Calculated properties

GW (G0W0 from PBE) gives ScIn2BN4 (P3m1) a calculated smallest direct gap of 1.272 eV.
GFN1-xTB (tight binding) predicts that titanium dioxide (P3₁21) (-1% equibiaxial strain in (0001)) has an energy relative to the unstrained cell of 0.636 meV/atom and a mean in-plane stress, positive in tension of -0.595 GPa.
PBE gives Ba2SrTi3O9 (Pmm2) (+2% uniaxial strain along [010]) a lowest optical phonon at the zone centre (negative if imaginary) of -213.0 cm⁻¹.
PBEsol predicts that LaZr₃Si₄ (Pm) has a density of states within about 0.2 eV of the Fermi level of 0.450 states/eV per atom.
AM05 predicts that an atomically thin sheet of magnesium chloride has an electron affinity of 1.9 eV.
LAK gives simple cubic antimony a volume of 32 Å³ per atom. Experiment gives it a volume of 31.55 Å³/atom (diffraction).
revTPSS predicts that cubic calcium titanate (Pm3̄m) has a calculated band gap of 2.0 eV. As measured, CaTiO3 (Pnma) has a band gap of 3.3 eV (powder, diffuse reflectance).
r²SCAN gives GeSi₃O₈ (P321) an energy of formation of -2.7 eV per atom.
rev-vdW-DF2 gives GeSb₂Se₄ (R3m) an energy relative to the I-4m2 structure of -79.25 meV/atom.
HSE06 gives an atomically thin sheet of CaH₂O₂ an ionization potential of 6.1 eV.
Stillinger-Weber (force field) predicts that Cd₂SeS (P4̄m2) (+1% [100] uniaxial strain) has a lowest optical phonon at the zone centre (negative if imaginary) of 117.2 cm⁻¹.
WC predicts that TiGeO₄ (F4̄3m) (at 6 gigapascals) has a calculated smallest direct gap of 4.927 eV.
PBE predicts that PZT 50/50 (Pmm2) has a volume of 14 Å³ per atom.
r²SCAN gives Cs₃Rb (Fm3̄m) (+1% equibiaxial strain in (111)) a density of states within about 0.2 eV of the Fermi level of 0.992 states/eV per atom and a mean Fermi velocity of 4.738 10⁵ m/s.
MACE-MPA-0 (machine-learned potential) predicts that MnRh₆Co (P6̄m2) has a lowest optical phonon at the zone centre (negative if imaginary) of 87.52 cm⁻¹.
r²SCAN predicts that anti-CdCl2-type cesium oxide (-0.75% equibiaxial strain in (0001)) has a lowest optical phonon at the zone centre (negative if imaginary) of 52.01 cm⁻¹.